Computed values

Within r2SCAN, trigonal silver(I) dicyanamide (P3121, #152) (+3% strain applied along the [1-100] axis) (remark: doubtful: two programs disagree under PBEsol) is found to have a length of lattice vector a of 3.599 Å and a c lattice constant of 23.75 Å. Experiment gives unstrained AgC2N3 (P3121) a = 3.601, c = 22.868 Å (single crystal, X-ray diffraction). Sb2O5 (Fdd2) (-1% biaxial strain in the (001) plane) was studied in r2SCAN, where its length of lattice vector a equals 8.935 Å, its unit cell dimension b equals 18.07 Å, its c lattice constant equals 4.981 Å, its volumetric mass density equals 5.343 g/cc, its mean nearest-neighbor separation equals 1.912 Å and its shortest bond length from Sb to its first coordination sphere equals 1.903 Å. Experiment gives unstrained Sb2O5 (C2/c) a density of 6.7 g/cm³. VCl2 (vanadous chloride) (C2/m, #12) was studied in r2SCAN+D3(BJ), where its length of lattice vector a equals 6.043 Å, its unit cell dimension b equals 3.607 Å, its c lattice constant equals 5.811 Å, its volumetric mass density equals 3.195 g/cc, its mean nearest-neighbor separation equals 2.472 Å and its ∠(a, c) of the conventional cell equals 91.11 degrees. Experiment gives VCl2 (hexagonal, P-3m1) a density of 3.09 g/cm³. IrLaGe (I41md, #109) was studied in r2SCAN, where its length of lattice vector a equals 4.382 Å, its c lattice constant equals 14.20 Å, its volumetric mass density equals 9.837 g/cc and its mean nearest-neighbor separation equals 2.668 Å. CaMgSi (calcium magnesium silicide) (P4/nmm, #129) was studied in r2SCAN, where its length of lattice vector a equals 4.381 Å, its c lattice constant equals 7.283 Å, its volumetric mass density equals 2.197 g/cc and its mean nearest-neighbor separation equals 2.869 Å. Within r2SCAN, ZrNi5 (Cmmm) (+1.6% uniaxial strain along [010]) is found to have a length of lattice vector a of 3.643 Å, a unit cell dimension b of 10.88 Å, a c lattice constant of 3.655 Å, a volumetric mass density of 8.816 g/cc, a mean nearest-neighbor separation of 2.494 Å and a shortest bond length from Zr to its first coordination sphere of 2.580 Å. MoTiSe2Te2 (P-6m2, #187) was studied in rVV10, where its length of lattice vector a equals 3.522 Å, its c lattice constant equals 13.69 Å, its volumetric mass density equals 6.290 g/cc and its mean nearest-neighbor separation equals 2.693 Å. Within r2SCAN, Nb2O5 (diniobium pentoxide) (C2/m, #12) (+1.6% strain applied along the [100] axis) is found to have a length of lattice vector a of 8.471 Å, a unit cell dimension b of 6.728 Å, a volumetric mass density of 3.577 g/cc, a mean nearest-neighbor separation of 1.854 Å, a shortest bond length from O to its first coordination sphere of 1.818 Å and a maximum distance from O to its first-shell neighbors of 1.908 Å. Experimentally, unstrained Nb2O5 (phase not stated) has a density of 4.55 g/cm³. K2NaI3 (Immm) was studied in HSE06, where its length of lattice vector a equals 4.861 Å, its unit cell dimension b equals 6.992 Å, its c lattice constant equals 14.73 Å, its volumetric mass density equals 3.196 g/cc, its mean nearest-neighbor separation equals 3.396 Å and its average nearest-neighbor distance around I (CN = 6) equals 3.472 Å. α-SnWO4 (+2.25% biaxial strain parallel to (100)) was studied in HSE06, where its length of lattice vector a equals 5.591 Å, its unit cell dimension b equals 11.96 Å, its c lattice constant equals 5.144 Å, its volumetric mass density equals 7.075 g/cc, its mean nearest-neighbor separation equals 1.888 Å and its shortest bond length from Sn to its first coordination sphere equals 2.204 Å. As measured, SnWO4 (Pnna) has a = 5.627, b = 11.649, c = 4.997 Å (diffraction, on the paper's own axes). Ni2PdPtSi2 (P4mm, #99) (+0.8% strain applied along the [001] axis) was studied in r2SCAN, where its length of lattice vector a equals 3.533 Å, its c lattice constant equals 6.068 Å, its volumetric mass density equals 10.41 g/cc, its mean nearest-neighbor separation equals 2.327 Å, its shortest bond length from Pt to its first coordination sphere equals 2.387 Å and its maximum distance from Pt to its first-shell neighbors equals 2.989 Å. Within r2SCAN+D3(BJ), Sc2CCl2 (R-3m, #166) is found to have a length of lattice vector a of 3.424 Å, a c lattice constant of 26.48 Å, a volumetric mass density of 3.203 g/cc, a mean nearest-neighbor separation of 2.428 Å and an average nearest-neighbor distance around Sc (CN = 6) of 2.453 Å. In the lab, it shows a = 3.435, c = 26.604 Å (3R). Within PBEsol, ScErO2 (R-3m, #166) is found to have a length of lattice vector a of 3.504 Å, a c lattice constant of 18.30 Å, a volumetric mass density of 6.252 g/cc and a mean nearest-neighbor separation of 2.054 Å. Ti3B4 (Immm) was studied in r2SCAN, where its length of lattice vector a equals 3.032 Å, its unit cell dimension b equals 3.257 Å, its c lattice constant equals 13.72 Å, its volumetric mass density equals 4.579 g/cc and its mean nearest-neighbor separation equals 2.018 Å. Experimentally, Ti3B4 (Immm) has a = 3.259, b = 13.73, c = 3.032 Å (powder X-ray diffraction, on the paper's own axes) and a density of 4.558 g/cm³ (X-ray density). Within PBEsol, PbSn2Ta9 (C2/m, #12) (-3.6% biaxial strain parallel to (100)) is found to have a length of lattice vector a of 10.21 Å, a unit cell dimension b of 5.978 Å, a c lattice constant of 7.155 Å, a volumetric mass density of 15.77 g/cc, a shortest bond length from Pb to its first coordination sphere of 2.958 Å and a maximum distance from Pb to its first-shell neighbors of 2.989 Å. Within PBEsol, SnAgF6 (P-1, #2) (remark: doubtful) is found to have a length of lattice vector a of 5.273 Å and a unit cell dimension b of 5.409 Å. When it is measured, a = 5.204, b = 5.253, c = 5.632 Å (powder, on the paper's own axes). Ag8CuNi (Cmmm) (-3% biaxial strain in the (001) plane) was studied in r2SCAN, where its length of lattice vector a equals 3.926 Å, its unit cell dimension b equals 18.99 Å, its c lattice constant equals 4.190 Å, its volumetric mass density equals 10.48 g/cc, its mean nearest-neighbor separation equals 2.686 Å and its shortest bond length from Cu to its first coordination sphere equals 2.591 Å. Within HSE06, In2ScGaN4 (Cm, #8) (-2% biaxial strain parallel to (100)) is found to have a length of lattice vector a of 10.62 Å, a unit cell dimension b of 3.131 Å, a c lattice constant of 5.416 Å, a volumetric mass density of 7.489 g/cc, a mean nearest-neighbor separation of 2.178 Å and a shortest bond length from N to its first coordination sphere of 2.138 Å. InAu3Sc4 (R-3m, #166) (at 4.5 GPa) was studied in r2SCAN, where its length of lattice vector a equals 4.777 Å, its c lattice constant equals 23.43 Å, its volumetric mass density equals 9.528 g/cc, its mean nearest-neighbor separation equals 2.850 Å, its shortest bond length from In to its first coordination sphere equals 2.974 Å and its maximum distance from In to its first-shell neighbors equals 3.263 Å. In2CuAuTe4 (I-42m, #121) was studied in r2SCAN, where its length of lattice vector a equals 6.346 Å, its c lattice constant equals 12.62 Å, its volumetric mass density equals 6.536 g/cc and its mean nearest-neighbor separation equals 2.661 Å. Within r2SCAN+rVV10, Pt2PdTe3Se3 (R3, #146) is found to have a length of lattice vector a of 6.765 Å, a c lattice constant of 15.25 Å, a volumetric mass density of 9.199 g/cc and a mean nearest-neighbor separation of 2.604 Å. Within r2SCAN, SrIn2O4 (strontium indium oxide) (Pnma, #62) is found to have a length of lattice vector a of 9.851 Å, a unit cell dimension b of 3.276 Å, a c lattice constant of 11.53 Å, a volumetric mass density of 6.806 g/cc, a mean nearest-neighbor separation of 2.224 Å and a shortest bond length from In to its first coordination sphere of 2.145 Å. In the lab, it shows a = 9.809, b = 3.265, c = 11.449 Å (diffraction, on the paper's own axes). Pt5Ir (C2/m, #12) was studied in r2SCAN, where its length of lattice vector a equals 9.176 Å, its unit cell dimension b equals 2.777 Å, its c lattice constant equals 7.859 Å, its volumetric mass density equals 21.39 g/cc, its mean nearest-neighbor separation equals 2.739 Å and its ∠(a, c) of the conventional cell equals 115.1 degrees. Within r2SCAN, Ba2Zn2GeSn (P-6m2, #187) is found to have a length of lattice vector a of 4.556 Å, a c lattice constant of 9.928 Å, a volumetric mass density of 5.553 g/cc and a mean nearest-neighbor separation of 2.937 Å. CaHfO3 (calcium hafnium oxide) (Cmcm, #63) was studied in HSE06, where its length of lattice vector a equals 3.152 Å, its unit cell dimension b equals 10.40 Å, its c lattice constant equals 7.625 Å, its volumetric mass density equals 7.087 g/cc and its mean nearest-neighbor separation equals 2.131 Å. Within PBEsol, Au2HgSnSeTe3 (Cm) is found to have a length of lattice vector a of 8.964 Å, a unit cell dimension b of 8.964 Å, a c lattice constant of 7.616 Å, a volumetric mass density of 7.843 g/cc, a mean nearest-neighbor separation of 2.643 Å and a ∠(a, c) of the conventional cell of 125.6 degrees. TaVGe4 (P-1, #2) was studied in r2SCAN, where its length of lattice vector a equals 3.323 Å, its unit cell dimension b equals 4.782 Å, its c lattice constant equals 6.642 Å, its volumetric mass density equals 9.431 g/cc, its mean nearest-neighbor separation equals 2.683 Å and its average nearest-neighbor distance around Ta (CN = 10) equals 2.760 Å. Zr2Nb2CN3 (Cmmm) was studied in r2SCAN, where its length of lattice vector a equals 6.413 Å, its unit cell dimension b equals 9.061 Å, its c lattice constant equals 3.206 Å, its volumetric mass density equals 7.529 g/cc and its mean nearest-neighbor separation equals 2.212 Å. Heusler AlCu2Ti was studied in r2SCAN, where its length of lattice vector a equals 5.980 Å, its volumetric mass density equals 6.271 g/cc, its mean nearest-neighbor separation equals 2.590 Å, its shortest bond length from Cu to its first coordination sphere equals 2.590 Å and its maximum distance from Cu to its first-shell neighbors equals 2.590 Å. In experiments on AlCu2Ti (Fm-3m), a = 6.024 Å. Within PBEsol, Si5C (Imm2) (at 1.5 GPa) is found to have a length of lattice vector a of 3.516 Å, a unit cell dimension b of 10.77 Å, a c lattice constant of 5.066 Å, a volumetric mass density of 2.640 g/cc, a mean nearest-neighbor separation of 2.049 Å and a shortest bond length from Si to its first coordination sphere of 1.896 Å. Within r2SCAN, Ti4Bi2Sb5As (Amm2) is found to have a length of lattice vector a of 5.841 Å, a unit cell dimension b of 9.478 Å, a c lattice constant of 9.424 Å, a volumetric mass density of 8.231 g/cc, a mean nearest-neighbor separation of 2.871 Å and a shortest bond length from Bi to its first coordination sphere of 2.830 Å. SnIn (P21/m, #11) was studied in PBEsol, where its length of lattice vector a equals 3.479 Å, its unit cell dimension b equals 4.452 Å, its c lattice constant equals 6.742 Å, its volumetric mass density equals 7.436 g/cc, its mean nearest-neighbor separation equals 3.236 Å and its ∠(a, c) of the conventional cell equals 92.71 degrees.